DFT results

Sc₂GaN₃ (scandium gallium nitride) (space group Immm, orthorhombic), uniaxially strained by +2.4% along [100]
functional: PET-OMat-S (machine-learned potential)
remark: without LO-TO splitting
highest zone-center phonon frequency: 567 cm⁻¹

Ge₅Si (space group P3m1, trigonal)
functional: GFN1-xTB (tight binding)
volume: 23.9 Å³ per atom

Lu₂ScInN₄ (lutetium scandium indium nitride) (space group I4̄m2, tetragonal), -1.5% (110) biaxial strain
functional: RPBE
volume: 13.1 Å³ per atom

CaPbZrTiO6 (space group Pm)
functional: SCAN
remark: doubtful
mean electron effective mass: 1.08 electron masses

boron arsenide (BAs) (space group P6₃/mmc, hexagonal)
functional: GFN1-xTB (tight binding)
remark: without LO-TO splitting
highest zone-center phonon frequency: 862 cm⁻¹
expt.: BAs (zinc blende, F-43m): highest zone-centre phonon 698 cm⁻¹ (single crystal, 294 K, Raman spectroscopy)

MoPt2-type Ni₂V, at a pressure of 4.5 GPa
functional: PBE
density of states within about 0.2 eV of the Fermi level: 0.878 states/eV per atom
mean Fermi velocity: 3.418 10⁵ m/s
Drude plasma energy (mean over directions): 5.309 eV
resistivity times mean free path, ρλ (mean over directions): 6.661 10⁻¹⁶ Ω m²

Th₅Sb₃ (thorium antimonide) (space group P6₃/mcm, hexagonal)
functional: r2SCAN
calculated band gap: 0.00 eV

W₂MoReS₈ (tungsten molybdenum rhenium sulfide) (space group Pm, monoclinic)
functional: PBE+D3(BJ)
mean distance from the S site to its 3 nearest neighbours: 2.426 Å